Computed values

Within HSE06, ordered Ge0.5Si0.5O2 [I-4, no. 82] is found to have a calculated band gap of 6.80 eV. Within G0W0 with spin-orbit coupling, Al2TeS2 [I41md, no. 109] is found to have a calculated band gap of 4.14 eV. Sn3GeO5 [P21, no. 4] was studied in HSE06, where its calculated band gap equals 2.32 eV. Within r²SCAN, TiVSiC [P-3m1, no. 164] is found to have a calculated band gap of 0.00 eV. NaLi2AsO4 [Pmn21] was studied in HSE06, where its calculated band gap equals 6.16 eV. SrSbSe3 [P212121, no. 19] was studied in r2SCAN+rVV10, where its calculated band gap equals 0.66 eV. terbium calcium oxyborate (Ca4TbO(BO3)3) [Cm, no. 8] was studied in r²SCAN (remark: 4f levels left out), where its calculated band gap equals 5.12 eV. Within HSE06, RbDyO2 [R-3m, no. 166] (remark: 4f levels left out) is found to have a calculated band gap of 5.07 eV. Within HSE06, Li2ReBr6 [R-3, no. 148] is found to have a calculated band gap of 2.73 eV. Within r²SCAN, Y3Cu2Ga [Cmcm, no. 63] is found to have a calculated band gap of 0.00 eV. Within r2SCAN+rVV10, FeIrBr6 [P-31c] is found to have a calculated band gap of 0.63 eV. MgSeO4 [Pnma] was studied in HSE06, where its calculated band gap equals 5.59 eV. Within GW (G₀W₀@r2SCAN), BeGeAs2 [I-42d, no. 122] (start: r²SCAN) is found to have a calculated band gap of 1.53 eV. Within DD-r2SCANH with spin-orbit coupling, Al2BiP [I-42d] is found to have a calculated band gap of 1.31 eV. LaPr7Nb8O32 [C2, no. 5] was studied in HSE06 (remark: 4f levels left out), where its calculated band gap equals 5.32 eV. Zn8SnGe7Te8O48 [P312] was studied in r2SCANh, where its calculated band gap equals 3.71 eV. Within G0W0 with spin-orbit coupling, SrSnGeO5 [C2/c, no. 15] is found to have a calculated band gap of 5.13 eV. Sr2CaAlO4F [Ima2] was studied in HSE06, where its calculated band gap equals 6.14 eV. manganese orthotitanate (Mn2TiO4) [P4322, no. 95] was studied in HSE06, where its calculated band gap equals 2.85 eV. bixbyite-type ferric oxide was studied in r²SCAN, where its calculated band gap equals 1.16 eV. In the lab, it shows a band gap of 1.9 eV (β). Within G0W0 with spin-orbit coupling, KTlS [P21/m] is found to have a calculated band gap of 2.62 eV. ordered Mg0.5Cd0.5Po [R3m, no. 160] was studied in HSE06, where its calculated band gap equals 0.84 eV. Within optB86b-vdW, cinnabar-type mercury telluride is found to have a calculated band gap of 0.42 eV. In experiments on HgTe (F-43m), the band gap is 0 eV (a semimetal, at an unstated temperature). LaCuCdAs2 [P3m1, no. 156] was studied in r2SCAN+rVV10, where its calculated band gap equals 0.33 eV.